First-principles data

When V2In2N (space group R-3m) is calculated with HSE06, the calculated band gap is 0.00 eV.
We ran GW (G0W0 from HSE06) on LiGaSeS (space group I212121) (+1.5% biaxial strain in the (001) plane) and found that its calculated band gap is 4.43 eV.
When ReO3-type CaHfF6 is calculated with HSE06, the calculated band gap is 9.50 eV.
When HfS3 (space group P21/m) is calculated with LDA (VWN), the calculated band gap is 0.86 eV. Measurements on it find an optical gap of 1.95 eV (ZrSe3 type, diffuse reflectance spectroscopy).
We ran evGW@r2SCAN on Hg2Mg4SeTe5 (space group P3m1) and found that its calculated band gap is 0.87 eV.
When Cd3ZnO4 (space group R3m) is calculated with HSE06, the calculated band gap is 1.13 eV. When Cd3ZnO4 (alloy, Fm-3m) is measured, the optical gap is 2.8 eV.
When RbAsTe2 (space group R3m) is calculated with HSE06, the calculated band gap is 1.13 eV.
We ran HSE06 on Sr6Bi3IBr2 (space group C2/m) and found that its calculated band gap is 1.30 eV.